Calculated properties

Calculations on orthorhombic Nb3C2 (Pnma, orthorhombic) with PBE yield a volume of 12.5 Å³/atom.
Calculations on Ir (iridium) with r²SCAN yield a volume of 14.3 Å³/atom. In the lab, it shows a volume of 14.15 Å³/atom (diffraction).
With CHGNet 0.3.0 (machine-learned potential), we obtain for orthorhombic KLaZr2O6 (Pmma, orthorhombic) a volume of 14.4 Å³/atom.
With LDA, we obtain for AuBr (Fm-3m) a volume of 21.7 Å³/atom. Experimentally, AuBr (I41/amd) has a volume of 27.85 Å³/atom (diffraction).
With LDA, we obtain for tetragonal ordered InP0.2As0.8 (I-4, tetragonal) (uniaxial strain ε = -2% along [100]) a volume of 26.7 Å³/atom.
With r²SCAN, we obtain for tetragonal Ti2CuAl (P4/mmm, tetragonal) ((001) plane strained biaxially by +0.5%) a volume of 15.1 Å³/atom.
With PET-OMat-S (machine-learned potential), we obtain for monoclinic tungsten diphosphide (under an applied pressure of 6 GPa) a volume of 14.4 Å³/atom. When WP2 (C2/m) at ambient pressure is measured, the volume is 14.60 Å³/atom (diffraction).
With MACE-MPA-0 (machine-learned potential), we obtain for rhombohedral ordered ScAl0.5Ga0.5O3 (R3, rhombohedral) a volume of 10.7 Å³/atom.
Calculations on Ba2ZrTiO6 (P4/mmm) (+0.75% uniaxial strain along [110]) with MACE-MPA-0 (machine-learned potential) yield a volume of 14.4 Å³/atom.
Calculations on hexagonal ordered W0.5Mo0.5S2 (P-6m2, hexagonal) ((0001) plane strained biaxially by +1.5%) with r2SCAN+rVV10 yield a volume of 18.5 Å³/atom.
With MACE-MPA-0 (machine-learned potential), we obtain for rhombohedral CuAlC2O6 (R-3, rhombohedral) a volume of 9.7 Å³/atom.
Calculations on rhombohedral ordered GeS1.75Se0.25 (R3m, rhombohedral) with PBEsol yield a volume of 19.5 Å³/atom.